{"compound": "CaSb2TiO6", "space_group": "R3", "method": "PBEsol", "remark": "doubtful: two programs disagree under PBEsol", "hole mass (harmonic mean over directions) [m_e]": 6.295, "longitudinal speed of sound in a polycrystal [km/s]": 3.909, "transverse speed of sound in a polycrystal [km/s]": 2.010, "elastic Debye temperature [K]": 275.3}
{"compound": "GaB₂P₃", "space_group": "P3m1", "method": "MACE-MPA-0 (machine-learned potential)", "lowest optical phonon at the zone centre (negative if imaginary) [cm⁻¹]": 102.6}
{"compound": "TaAu₄", "space_group": "C2/m", "method": "HSE06", "volume [Å³ per atom]": 17.2}
{"compound": "MnAl₅", "space_group": "P6̄2m", "method": "PBEsol+DMFT", "largest lasting moment of a d shell in the paramagnet [μB]": 0.352, "largest instantaneous moment of a d shell [μB]": 2.011, "mass enhancement of the quasiparticles": 1.353}
{"compound": "Sr₂ZnN₂", "space_group": "C2/m", "method": "r²SCAN", "mean distance from the Sr site to its 4 nearest neighbours [Å]": 2.605}
{"compound": "SrTa₂Si₂C", "space_group": "P4/mmm", "method": "SOGGA11", "density of states within about 0.2 eV of the Fermi level [states/eV per atom]": 0.414, "shear modulus (Hill average) [GPa]": 70.71, "Young's modulus (Hill average) [GPa]": 177.4, "elastic constant C11 [GPa]": 274.2, "elastic constant C12 [GPa]": 104.9, "elastic constant C13 [GPa]": 50.12}
{"compound": "In₄Se₅S", "space_group": "Cm", "system": "ε_[010] = -2.4%, uniaxial", "method": "LDA", "volume [Å³ per atom]": 23.8}
{"compound": "Hg7S5Te2", "space_group": "R3m", "method": "HSE06", "calculated band gap [eV]": 0.00}
{"compound": "RbAuC₂", "space_group": "P4/mmm", "system": "ε_[001] = -3%, uniaxial", "method": "vdW-DF-cx", "energy relative to the unstrained cell [meV/atom]": 31.84, "uniaxial stress, positive in tension [GPa]": -13.90}
{"compound": "α-PbO2-type tin(IV) oxide", "space_group": "Pbcn", "method": "r²SCAN", "lattice constant a [Å]": 4.732, "lattice constant b [Å]": 5.744, "lattice constant c [Å]": 5.238, "density [g/cm³]": 7.031, "mean distance to the nearest neighbour [Å]": 2.035, "shortest distance from O to its first shell of neighbours [Å]": 2.035, "measured": "a = 4.714, b = 5.727, c = 5.214 Å (powder, X-ray diffraction, on the paper's own axes); SnO2 (cassiterite, P42/mnm): density 6.993 g/cm³"}
{"compound": "AgScS2", "space_group": "P3m1", "method": "LDA", "hole mass (harmonic mean over directions) [m_e]": 0.417}
{"compound": "thorium nitride bromide", "space_group": "P4/nmm", "method": "LDA", "remark": "doubtful: it relaxed to a cell whose proportions differ from the given one's by over 8%", "volume [Å³ per atom]": 19.9}